According to r2SCAN+rVV10, α-Ta2C (P-3m1) has a theoretical band gap of 0.00 eV. When Ta2C (P-3m1) is measured, the band gap is 0 eV (a metal, no gap).

At the r2SCAN+rVV10 level, YCu2Ga3 (C2/m) shows a theoretical band gap of 0.00 eV.

According to HSE06 with spin-orbit coupling, Rb2Ba6Sb5HO (I4/mcm) has a theoretical band gap of 1.44 eV.

According to HSE, Cu2MgSiTe3Se (Cm) has a theoretical band gap of 1.59 eV.

According to G0W0 with spin-orbit coupling, ZnCN2 (I-42d) has a theoretical band gap of 5.66 eV. When ZnCN2 (I-42d) is measured, the band gap is 4.32 eV (indirect gap).

According to HSE, Rb3TaO4 (I-42m) has a theoretical band gap of 4.84 eV.

According to HSE, RbUCl6 (R-3) has a theoretical band gap of 3.73 eV.

According to r²SCAN, RhCu7 (Fm-3m) has a theoretical band gap of 0.00 eV.

According to HSEsol, Hg16CdBe15Te32 (I-4) has a theoretical band gap of 1.82 eV.

According to r2SCAN+rVV10, Hf2Ru3Sb2 (R3m) has a theoretical band gap of 0.73 eV.

According to G0W0 with spin-orbit coupling, Sr2LaBiO6 (P21/c) has a theoretical band gap of 3.99 eV.

At the HSE level, Ti3Al2O (P4_132) shows a theoretical band gap of 0.00 eV.

At the HSE level, Ti5N4 (P-3m1) shows a theoretical band gap of 0.00 eV.

At the r²SCAN level, BaZn2O3 (Pna2_1) shows a theoretical band gap of 2.42 eV.

At the HSE06+D3 level, Ga2TeSe2 (I4_1md) shows a theoretical band gap of 2.42 eV.

At the G0W0 with spin-orbit coupling level, PbPtBr6 (C2/c) shows a theoretical band gap of 2.84 eV.